Calculations on ClPZr (P3m1) (under biaxial strain of -1.2% in the (0001) plane) with r2SCAN+rVV10 yield an atomic volume of 23.5 A^3/atom.

Calculations on Mn2OSe (R-3m) (at 15 GPa) with PBEsol yield an atomic volume of 11.8 A^3/atom.

With LDA, we obtain for ordered Si0.5Sn0.5 (P3m1) (under biaxial strain of -1% in the (0001) plane) an atomic volume of 25.4 A^3/atom.

With PBE+U, we obtain for O6Pb2ReV (C2/m) an atomic volume of 13.1 A^3/atom.

With LDA, we obtain for GaS3Sb (C2/m) an atomic volume of 21.7 A^3/atom.

Calculations on Ni2Cu (I4/mmm) (+2% biaxial strain in the (001) plane) with MACE-MPA-0 (machine-learned potential) yield an atomic volume of 11.5 A^3/atom.

Calculations on B20 NiSi with MACE-MPA-0 (machine-learned potential) yield an atomic volume of 11.2 A^3/atom. In the lab, NiSi (Pnma) shows a volume of 12.15 Å³/atom (diffraction).

With PBEsol, we obtain for β-Li3Sb (under biaxial strain of +1.2% in the (111) plane) an atomic volume of 17.6 A^3/atom. When unstrained Li3Sb (Fm-3m) is measured, the volume is 17.64 Å³/atom (diffraction).